At the r²SCAN+rVV10 level, La4Ru2I (space group R-3m, rhombohedral) shows a volume of 31.2 Å³ per atom.

At the r²SCAN+rVV10 level, Na2Pb3Br8 (space group R-3m, rhombohedral) shows a volume of 34.9 Å³ per atom.

According to DFT (r2SCAN), 2H-LiNbSe2 has a volume of 18.2 Å³ per atom.

According to DFT (r2SCAN), ZnAl2GeN4 (space group Pmn21) has a volume of 10.9 Å³ per atom.

According to r²SCAN+U, BaRu2O8 (space group C2/m) has a volume of 16.4 Å³ per atom.

At the DFT (r2SCAN) level, lithium lead triiodide (space group P-3, trigonal) shows a volume of 38.3 Å³ per atom.

At the r²SCANh level, Zn32O15Se16S (space group I-4, tetragonal) shows a volume of 16.6 Å³ per atom.

According to DFT (r2SCAN), ZrV3C (space group Pnma, orthorhombic) has a volume of 13.0 Å³ per atom.

According to r²SCAN+rVV10, LiBeAs (space group P4/nmm, tetragonal) has a volume of 14.3 Å³ per atom. Measurements on it find a volume of 14.57 Å³/atom (diffraction).

At the DFT (r2SCAN) level, YZrPd6 (space group P4/mmm, tetragonal) shows a volume of 16.5 Å³ per atom.

At the DFT (r2SCAN) level, TaPd4Au4 (space group I4/mmm, tetragonal) shows a volume of 16.2 Å³ per atom.

According to DFT (r2SCAN), ThCr2Ge2C (space group P4/mmm, tetragonal) has a volume of 15.4 Å³ per atom.

At the DFT (r2SCAN) level, RaSiO3 (space group P212121) shows a volume of 17.1 Å³ per atom.

At the DFT (r2SCAN) level, SrPd2Al (space group Pnma) shows a volume of 20.3 Å³ per atom.

At the r²SCAN+rVV10 level, K4SnSe4 (space group Pnma, orthorhombic) shows a volume of 34.0 Å³ per atom.

At the r²SCAN+U level, Ni16Si15CO48 (space group P1, triclinic) shows a volume of 10.6 Å³ per atom.

According to DFT (r2SCAN), nickelous oxide (space group P4_2/mmc, tetragonal) (no spin) has a volume of 9.7 Å³ per atom. Measurements on NiO (Fm-3m) find a volume of 9.08 Å³/atom (diffraction).

According to DFT (r2SCAN), FeBeB (space group Pnma) has a volume of 8.1 Å³ per atom.

At the r²SCAN+D4 level, aurous iodide (space group P4_2/ncm, tetragonal) shows a volume of 32.8 Å³ per atom. When it is measured, the volume is 32.48 Å³/atom (diffraction).

At the r²SCANh level, ordered Cd0.125Zn0.875O2 (space group R-3, rhombohedral) shows a volume of 9.9 Å³ per atom.

According to r²SCAN+U, RbFeBP2O8(OH) (space group P2_1/c, monoclinic) has a volume of 12.5 Å³ per atom.

At the DFT (r2SCAN) level, Nb5Ru (space group Cmmm) shows a volume of 17.1 Å³ per atom.

According to DFT (r2SCAN), wurtzite InP (space group P63mc) has a volume of 25.8 Å³ per atom. Measurements on InP (F-43m) find a volume of 25.41 Å³/atom (diffraction).

According to DFT (r2SCAN), barium zinc niobium oxide (space group Cmmm, orthorhombic) has a volume of 13.9 Å³ per atom.